tetragonal AuZnAl4 in I41/amd, No. 141 by r²SCAN → electron-phonon resistivity at 300 K 7.2 μΩ cm
rhombohedral MgS (magnesium sulfide) in R3m, No. 160 by r²SCAN → second-order elastic constant C33 94.83 GPa, second-order elastic constant C44 19.48 GPa, polycrystalline Poisson's ratio ν (Hill average) 0.344, longitudinal wave velocity of the polycrystalline aggregate 6.566 km/s, transverse wave speed cT in a polycrystalline solid 3.204 km/s, elastic Debye temperature θD 379.1 K
trigonal Zr3S2Se2Te2 in P3m1, No. 156 by vdW-DF3-opt1 → E_f -1.33 eV atom⁻¹
orthorhombic NiTeSe in Pmn21, No. 31 by r2SCAN+SOC → mean atomic volume 20.3 Å³/atom
tetragonal GdY5Ag4Al2 in I4/mmm, No. 139 by HSE06 → E_f -0.39 eV atom⁻¹
orthorhombic LiMgVO4 in Cmcm, No. 63 by PET-OMAD-S (machine-learned potential) → mean atomic volume 10.7 Å³/atom; vs experimental value: volume 10.80 Å³/atom (293 K, diffraction)
MgTa2S6 in Imm2 by PBEsol → E_f -0.89 eV atom⁻¹
tetragonal Ta2CrIr in P4/mmm, No. 123, at 4 GPa by HSE06 → average DOS within approximately ±0.2 eV of the Fermi level 0.512 states/eV per atom, average band velocity magnitude at EF 4.321 10⁵ m/s
trigonal VZrPtS6 in P3m1, No. 156 by HSE06+D3(BJ) (remark: without LO-TO splitting) → ω_max(Γ) 396 cm⁻¹
tetragonal PbVO2H in P4/mmm, No. 123 by BLYP (remark: not the ground state) → E_f -1.29 eV atom⁻¹
monoclinic C4Nb5Mo3 in Cm, No. 8 by PBEsol → average DOS within approximately ±0.4 eV of the Fermi level 0.431 states/eV per atom, Hill shear modulus 138.8 GPa, VRH Young's modulus 351.2 GPa, Γ-point frequency of the computational cell's topmost phonon branch 675.8 cm⁻¹, formation energy referenced to the P-3m1 phases of CMo2 and CNb2 -29.36 meV/atom, polycrystalline Poisson's ratio ν (Hill average) 0.265
LiH2N in Cm by HSE06 → calculated Eg (direct) 4.183 eV
orthorhombic TaPd2 in Immm, No. 71, +3.6% biaxial strain in the (001) plane by r²SCAN → mean atomic volume 16.2 Å³/atom; vs experimental value: unstrained TaPd2 (Immm): volume 15.36 Å³/atom (diffraction)
tetragonal PtCuAl2 in I4/mmm, No. 139 by PBEsol → ρ0λ averaged over transport directions 10.57 10⁻¹⁶ Ω m², basal-plane resistivity scaling figure of merit (ρ0λ) 10.68 10⁻¹⁶ Ω m², product of resistivity and electron mean free path along the c direction 10.37 10⁻¹⁶ Ω m², polycrystalline Poisson's ratio ν (Hill average) 0.402, longitudinal wave velocity of the polycrystalline aggregate 4.778 km/s, transverse wave speed cT in a polycrystalline solid 1.935 km/s
hexagonal V4GaGeC2 in P-6m2, No. 187 by HSE06 → average DOS within approximately ±0.2 eV of the Fermi level 0.309 states/eV per atom
trigonal Be4CdZn3Se8 in P3m1, No. 156 by PBEsol → incompressibility 68 GPa
orthorhombic NbRuIrMo in Pmmm, No. 47 by vdW-DF3-opt2 → mean atomic volume 15.2 Å³/atom
trigonal ScCu2InO4 in P-3m1, No. 164 by v2-sregTM → calculated Eg (direct) 1.336 eV
Pb3SnS4 in C2/m, +0.75% biaxial strain in the (001) plane by r2SCAN+SOC → mean atomic volume 26.1 Å³/atom
monoclinic Mg2ScWO6 in C2/m, No. 12 by PBEsol → transverse wave speed cT in a polycrystalline solid 3.932 km/s, elastic Debye temperature θD 588.1 K
AgHg2GaSe4 in I-42m by LDA (remark: without LO-TO splitting) → ω_max(Γ) 244 cm⁻¹
Li2TlPO4 in I-42m by HLE16 → calculated Eg (direct) 5.262 eV
tetragonal Ba2Ca2InGa3Al4 in I4mm, No. 107 by PBEsol → second-order elastic constant C33 44.60 GPa, second-order elastic constant C44 24.04 GPa, polycrystalline Poisson's ratio ν (Hill average) 0.232, longitudinal wave velocity of the polycrystalline aggregate 3.985 km/s, transverse wave speed cT in a polycrystalline solid 2.355 km/s, elastic Debye temperature θD 264.3 K
Ga4CO4 in I-4, +1% uniaxial strain along [110] by HSE06 → calculated band-gap energy 3.49 eV